DFT results

When unstrained ScVO4 (I41/amd) is measured, the volume is 11.79 Å³/atom (296 K, diffraction). PET-OMAD-S (machine-learned potential) predicts that scheelite-type ScVO4 (space group I41/a) ((110) in-plane biaxial strain of -1%) has a volume of 10.2 Å³/atom. r2SCAN gives SrZrPt2Zn2 (space group P-3m1) a volume of 20.7 Å³/atom. HSE06 gives Mg4CuTl (space group I422) a volume of 21.4 Å³/atom. r2SCAN gives ScCoIr2B2 (space group Cccm) a volume of 12.0 Å³/atom. As measured, ZrGa2 (Cmmm) has a volume of 17.69 Å³/atom (diffraction). rMS-RPBEl predicts that ZrGa2 (space group P6/mmm) has a volume of 17.7 Å³/atom. r2SCAN+D3(BJ) gives SiBiTe3 (space group P-31m) a volume of 33.7 Å³/atom. PET-OMat-S (machine-learned potential) predicts that In2AlN2P (space group P3m1) has a volume of 17.3 Å³/atom. PBEsol predicts that Sc3AuZn3Si2 (space group P-62m) has a volume of 16.6 Å³/atom. HSE06 predicts that MgCuO2 (space group Cmme) (under uniaxial strain of -1.5% in the [010] direction) has a volume of 9.4 Å³/atom. Experimentally, K3TaS4 (Pnma) has a volume of 29.71 Å³/atom (293 K, diffraction). PBEsol predicts that K3TaS4 (space group P-43m) has a volume of 56.8 Å³/atom. HISS gives YNi3Ag2 (space group P6/mmm) a volume of 15.9 Å³/atom. Experimentally, Na2WO4 (Fd-3m) has a volume of 13.59 Å³/atom (298 K, diffraction). MACE-MPA-0 (machine-learned potential) predicts that Na2WO4 (space group I-42m) has a volume of 20.0 Å³/atom. r2SCAN predicts that RbKZnSn (space group P21/m) has a volume of 37.4 Å³/atom. PBEsol gives Sc2InGaN4 (space group Cmmm) a volume of 11.1 Å³/atom. PBEsol gives KAlS2 (space group Ama2) a volume of 29.1 Å³/atom. PBEsol predicts that Ta3TiN2 (space group P3m1) has a volume of 12.9 Å³/atom.